DFT results

PET-OMAD-S (machine-learned potential) gives HfTi7S8 (space group P-6m2) an atomic volume of 14.6 Å3/atom. r²SCAN+SOC predicts that intermetallic Nb₅Pt (space group No. 2) has an atomic volume of 17.5 Å3/atom. As measured, YCuAs2 (P4/nmm) has a volume of 18.67 Å³/atom (293 K, diffraction). PBEsol gives YCuAs2 (space group I4/mmm) an atomic volume of 18.1 Å3/atom. PBEsol predicts that SrAl2As2 (space group P63/mmc) has an atomic volume of 24.3 Å3/atom. SevenNet-l3i5 (machine-learned potential) predicts that YFeGe (space group I4/mmm) has an atomic volume of 17.9 Å3/atom. EAM (force field) predicts that intermetallic Pt₂AuCu₂Pd₃ (space group No. 12) has an atomic volume of 14.2 Å3/atom. PET-OMAD-S (machine-learned potential) predicts that Sr₂Zn₄GeSi₃ (space group No. 115) has an atomic volume of 18.9 Å3/atom. Experiment gives TiCr2 (P63/mmc) a volume of 14.05 Å³/atom (diffraction). PBEsol gives C14 TiCr₂ an atomic volume of 13.0 Å3/atom. r²SCAN gives Sr2IrCuO6 (space group I4/m) (remark: not the ground state) an atomic volume of 12.2 Å3/atom. r²SCAN gives AuBi2Te (space group R-3m) an atomic volume of 29.3 Å3/atom. HSE06 gives LiSr₄Bi₃O₁₂ (lithium strontium bismuth oxide) (space group No. 229) an atomic volume of 14.5 Å3/atom. PBEsol predicts that intermetallic Ca₂ScPd₃ (space group No. 123) has an atomic volume of 19.7 Å3/atom. MS-B86bl predicts that Cs₃KH₄S₂Se₂ (space group No. 1) has an atomic volume of 35.4 Å3/atom. HSE06 predicts that Cd₅SSe₄ (space group No. 119) has an atomic volume of 28.3 Å3/atom. r²SCAN predicts that Nb2TiVS8 (space group Cmmm) has an atomic volume of 19.5 Å3/atom. r²SCAN+D3(BJ)-ATM predicts that MgSc2SnO6 (space group P-3m1) has an atomic volume of 12.2 Å3/atom. HSE06+D3 gives Au2AlGaS4 (space group I222) an atomic volume of 22.0 Å3/atom. PBEsol gives In₂AlAs₂Sb (space group No. 119) an atomic volume of 28.2 Å3/atom. r²SCAN gives intermetallic IrCo₂Pt (space group No. 166) an atomic volume of 13.1 Å3/atom. PBEsol gives intermetallic Sr₂Ca₃Pd₂ (space group No. 2) an atomic volume of 31.0 Å3/atom. r²SCAN gives Cd5SSeTe3 (space group R3m) an atomic volume of 31.9 Å3/atom. PBEsol gives Hf8Sn (space group I4/mmm) an atomic volume of 21.4 Å3/atom. MACE-MPA-0 (machine-learned potential) gives scheelite SrWO₄ (space group No. 88) an atomic volume of 15.4 Å3/atom. LDA predicts that Nb3V3C4 (space group Amm2) has an atomic volume of 10.3 Å3/atom.